Computed values

| compound | symmetry | case | functional | remark | result | observed |
|---|---|---|---|---|---|---|
| bridgmanite (MgSiO3) | Pnma | Pt substituting for Mg, 1 in 8 | r²SCAN | - | theoretical gap between filled and empty levels 1.545 eV | - |
| TiSnS2Se2 | P3m1 | Sb substituting for Se (site 3 of 4), 1 in 16 | vdW-DF3-opt2 | doubtful | substitution energy 1.08 eV | - |
| Th3P4-type La₃Se₄ | - | selenium-site bromine (Br_Se), 1 out of 16 | PBEsol | - | substitution energy 0.70 eV | - |
| Y₃Sc₄InN₈ | No. 115 | neutral scandium vacancy (V_Sc) (site 1 of 3), 32-atom simulation cell, with respect to the elemental phases | r²SCAN+D3(BJ) | - | formation energy 9.82 eV | - |
| L10 FePt | No. 123 | - | WC | - | density of states within about 0.4 eV of the Fermi level 0.785 states/eV per atom; spin polarisation near the Fermi level -26.01 %; largest spin moment on one atom 2.844 μB | ordered moment = 2.8 μB (for Fe, by neutron diffraction, on a bulk sample) |
| Ca₂RuSi₂ | No. 12 | (010) face, film thickness 8.5 Å | r²SCAN+rVV10 | - | work function 3.42 eV | - |
| Sr₄BiBr₅ | No. 12 | - | r²SCAN+D4 | - | hole mass (harmonic mean over directions) 0.527 m_e | - |
| PdCu₅ | No. 65 | (100) face, film thickness 7.3 Å | r²SCAN+SOC | doubtful: it includes the strain energy of another functional's geometry | surface energy 1.74 J/m2 | - |
| Rh₂Cu₂Zn₃ | No. 166 | (0001) face, film thickness 18.1 Å | PBEsol | - | density of states within about 0.2 eV of the Fermi level 0.506 states/eV per atom | - |
| Ca2ZrPt3Ge4 | P-4m2 | As substituting for Ge (site 2 of 3), 12.5% As | r²SCAN | - | lattice constant a 4.240 Å; lattice constant c 11.02 Å; mean distance from the doped site to its 4 nearest neighbours 2.527 Å; change in volume per atom 0.688 % | - |
| CoNi5Ga2 | I4/mmm | - | SCAN | - | density of states within about 0.4 eV of the Fermi level 0.704 states/eV per atom; spin polarisation near the Fermi level -60.61 %; largest spin moment on one atom 1.728 μB | - |
| Sr₂NiH₅ | No. 107 | (100) face, film thickness 10.3 Å | HSE06 | - | theoretical band gap 0.00 eV | - |
| Ra₂TeF₂ | No. 139 | (101) face, film thickness 8.5 Å | LDA | doubtful: it includes the strain energy of another functional's geometry | surface energy 0.51 J/m2 | - |
| NbSe2 | P63/mmc | Pt substituting for Nb (site 2 of 2), 1 in 16 | optB86b-vdW | doubtful: the cells may differ in a second way, such as a distortion that only some of them made, so their differences needn't come from the stated change | density of states within about 0.4 eV of the Fermi level 0.531 states/eV per atom | - |
| Cd₅B₃O₉F | No. 8 | - | r²SCAN0 | - | theoretical widest gap near the Fermi level 4.510 eV; theoretical gap between filled and empty levels 4.510 eV | - |
| TiMoSTe₃ | No. 156 | - | r²SCAN+rVV10 | - | lattice constant a 3.545 Å; lattice constant c 13.61 Å | - |
| RbCdSbCl₆ | No. 149 | - | HSE06 | - | theoretical band gap 4.37 eV | - |
| Rb₂K₂CdP₂ | No. 166 | rubidium-site strontium (Sr_Rb), 1 out of 8 | PBEsol | doubtful: the moment doesn't fit the electron count, so bands are partly filled on this k-mesh | net spin moment of the cell 0.750 μB; largest spin moment on one atom 0.053 μB | - |
| FePt2Ni8 | C2/m | (100) surface, 12.3 Å film | HSE06 | doubtful: the cells may be in different spin or electronic states, so their differences needn't come from the stated change | net magnetic moment 1.02 μB/atom | - |
| Ba₄Mg₂RhCu | No. 187 | neutral copper vacancy (V_Cu), 32-atom simulation cell, with respect to the elemental phases | MACE-MPA-0 (machine-learned potential) | - | formation energy 0.38 eV | - |
| VMo2NbSe8 | P-6m2 | Cl substituting for Se (site 4 of 4), 1 in 24 | r²SCAN+D3(BJ) | doubtful: a missing or small moment may come from starting with too little spin, or none | density of states within about 0.4 eV of the Fermi level 0.260 states/eV per atom; spin polarisation near the Fermi level -1.67 %; net spin moment of the cell 3.015 μB | - |
| TaMo | No. 12 | (010) face, film thickness 9.0 Å | PBEsol | - | work function 4.67 eV | - |
| Ag₆GeSO₈ | No. 141 | silver-site cadmium (Cd_Ag) (4-fold site), 1 out of 12 | SevenNet-0+D3(BJ) (machine-learned potential) | - | substitution energy -1.43 eV | - |
| GeSeTe | No. 25 | isolated sheet, number of layers: 3 | rVV10 | - | density of states within about 0.2 eV of the Fermi level 0.432 states/eV per atom | - |